DFT results

| Compound | Symmetry | measured | Functional | Formation energy from the elements [eV per atom] |
|---|---|---|---|---|
| zircon (ZrSiO4) | - | formation enthalpy -2033.4 kJ/mol (zircon) | vdW-DF | -3.2 |
| intermetallic YGa6 | Pm-3m | - | PBEsol | 0.5 |
| intermetallic LaZn5 | P6/mmm | formation enthalpy -0.325 eV per atom (give or take 0.039, at 298 K, by solution calorimetry in tin) | PET-OMat-S (machine-learned potential) | -0.3 |
| MgO (magnesia) | Fm-3m | formation enthalpy -601.7 kJ/mol (298.15 K, coarse-grained) | r2SCAN+D3(BJ) | -3.1 |